In experiments on Na3SbS4 (P-421c), the volume is 23.39 Å³/atom (diffraction). We ran GGA-PBEsol on tetragonal sodium thioantimonate and found that its atomic volume is 22.6 Å³ per atom.
When MoPt$_{2}$Ag (space group P4/mmm) is calculated with r²SCAN, the N(E) within ~0.2 eV of E$_{F}$ is 0.545 states/eV per atom and the average Fermi velocity is 5.648 10⁵ m/s.
We ran r2SCAN+D3(BJ)-ATM on a cadmium substitutional on gallium in Ag$_{2}$GaBO$_{4}$ (space group I$\bar{4}$) (1/5 substitution) and found that its energy of substitution is 3.46 eV.
When Ba$_{2}$Pt$_{4}$AsP (space group F222) is calculated with r2SCAN+D3(BJ), the atomic volume is 26.6 Å³ per atom.